Simulation summary

[vdW-DF] LaNi2O4 (I41/a): density of states within about 0.4 eV of the Fermi level = 0.613 states/eV per atom, spin polarisation near the Fermi level = -52.00 %, largest spin moment on one atom = 0.417 μB
[rVV10] C12H16Cl2AuN4O2 (P-1), under 2 GPa pressure (remark: doubtful: the average over energy may be far from the value at the Fermi level itself, and can even change the other way): density of states within about 0.4 eV of the Fermi level = 0.073 states/eV per atom
[TPSS] copper aluminate spinel: density of states within about 0.4 eV of the Fermi level = 0.448 states/eV per atom, spin polarisation near the Fermi level = -84.04 %, largest spin moment on one atom = 0.652 μB
[DFT (PBEsol)] Pt3In2 (P63/mmc): density of states within about 0.4 eV of the Fermi level = 0.213 states/eV per atom
[DFT (PBEsol)] Cu3AlGa2Te6 (P31m): density of states within about 0.4 eV of the Fermi level = 0.251 states/eV per atom
[r2SCAN+SOC] Cu3IrIn8 (Pm-3m) (remark: doubtful): density of states within about 0.4 eV of the Fermi level = 0.404 states/eV per atom
[vdW-DF-cx] InNbF5 (Imma): density of states within about 0.4 eV of the Fermi level = 0.436 states/eV per atom
[HSE06 hybrid DFT] AuGa2PdZr2 (P-3m1), P-3m1 ordered phase, 25% dissimilar pairs: density of states within about 0.4 eV of the Fermi level = 0.422 states/eV per atom
[r2SCAN meta-GGA] Pb7Si2Sn7 (P3m1): density of states within about 0.4 eV of the Fermi level = 0.200 states/eV per atom
[AM05] Al3Ga3Ir2Rh4 (Pmmm): density of states within about 0.4 eV of the Fermi level = 0.378 states/eV per atom
[DFT (PBEsol)] Co3Y (R-3m), +2.4% uniaxial strain parallel to [0001]: density of states within about 0.4 eV of the Fermi level = 1.322 states/eV per atom, spin polarisation near the Fermi level = -55.68 %, largest spin moment on one atom = 1.424 μB, energy relative to the unstrained cell = 3.945 meV/atom, uniaxial stress, positive in tension = 3.963 GPa; vs experiment: unstrained Co3Y (R-3m): ordered moment 0.4 μB (single crystal, for Co, polarised neutron diffraction)
[vdW-DF-cx] Hf3Pt5 (Pbam) (remark: doubtful: the average over energy may be far from the value at the Fermi level itself, and can even change the other way): density of states within about 0.4 eV of the Fermi level = 0.487 states/eV per atom
[AM05] WTa2Al8 (C2/m), -3% uniaxial strain along [001], other dimensions held: density of states within about 0.4 eV of the Fermi level = 0.377 states/eV per atom
[DFT (PBEsol)] Pd12AuIn3 (P4/mmm): density of states within about 0.4 eV of the Fermi level = 0.778 states/eV per atom
[r2SCAN meta-GGA] C3Nb5TaTe6 (Cm): density of states within about 0.4 eV of the Fermi level = 0.293 states/eV per atom
[BEEF-vdW] Pt4Cd2InGa (P4/mmm): density of states within about 0.4 eV of the Fermi level = 0.361 states/eV per atom
[r2SCAN meta-GGA] Ta3W13 (Amm2), -2% uniaxial strain parallel to [010]: density of states within about 0.4 eV of the Fermi level = 0.360 states/eV per atom, energy relative to the unstrained cell = 6.937 meV/atom, uniaxial stress, positive in tension = -6.824 GPa
[DFT (PBEsol)] Ir5NiSi6 (C2/m): density of states within about 0.4 eV of the Fermi level = 0.238 states/eV per atom
[HSE06+D3(BJ)] Mo3S6Te2Ti (P3m1), (0001) plane strained biaxially by -0.8%: density of states within about 0.4 eV of the Fermi level = 0.134 states/eV per atom
[DFT-LDA] As6Cu4N12O (I-43m), using the Cu4P6N12O cell parameters: density of states within about 0.4 eV of the Fermi level = 0.463 states/eV per atom
[HSE06 hybrid DFT] Ag6Co3Cu6Ru (Pm): density of states within about 0.4 eV of the Fermi level = 0.289 states/eV per atom, spin polarisation near the Fermi level = -18.54 %, largest spin moment on one atom = 2.304 μB
[rev-vdW-DF2] Hf5Se9Te (P3m1), (0001) plane strained biaxially by +1%: density of states within about 0.4 eV of the Fermi level = 0.180 states/eV per atom, energy relative to the unstrained cell = 1.722 meV/atom, mean in-plane stress, positive in tension = 1.179 GPa
[DFT (PBEsol)] indium antimonide (Cmcm), (010) plane strained biaxially by -1%: density of states within about 0.4 eV of the Fermi level = 0.378 states/eV per atom, energy relative to the unstrained cell = 1.962 meV/atom, mean in-plane stress, positive in tension = -0.898 GPa
[WC] CHfTi (R3m): density of states within about 0.4 eV of the Fermi level = 0.469 states/eV per atom
[DFT-LDA] NbS2Se6Sn3 (P2/m), -0.5% uniaxial strain parallel to [001]: density of states within about 0.4 eV of the Fermi level = 0.285 states/eV per atom
[DFT (PBEsol)] GdLa6Se8 (Fm-3m), (001) plane strained biaxially by -3.6%: density of states within about 0.4 eV of the Fermi level = 0.760 states/eV per atom, spin polarisation near the Fermi level = -38.21 %, largest spin moment on one atom = 6.896 μB, energy relative to the unstrained cell = 45.99 meV/atom, mean in-plane stress, positive in tension = -7.889 GPa
[DFT (PBEsol)] FeIr2Zn (P4/mmm): density of states within about 0.4 eV of the Fermi level = 0.924 states/eV per atom, largest spin moment on one atom = 2.162 μB, orbital moment of the most magnetic element = 0.084 μB
[DFT-LDA] zinc diarsenide (Pa-3): density of states within about 0.4 eV of the Fermi level = 0.523 states/eV per atom
[BEEF-vdW] Hf3N6Sc2Y (C2/m): density of states within about 0.4 eV of the Fermi level = 0.244 states/eV per atom
[DFT-LDA] CrOsRu4V6 (Immm): density of states within about 0.4 eV of the Fermi level = 1.115 states/eV per atom
[DFT (PBEsol)] Ti12FeCo3 (C2/m), -2% biaxial strain in the (001) plane: density of states within about 0.4 eV of the Fermi level = 1.176 states/eV per atom, energy relative to the unstrained cell = 9.212 meV/atom, mean in-plane stress, positive in tension = -4.784 GPa
[mBEEF] Ni3RuY4 (I4/mmm): density of states within about 0.4 eV of the Fermi level = 0.601 states/eV per atom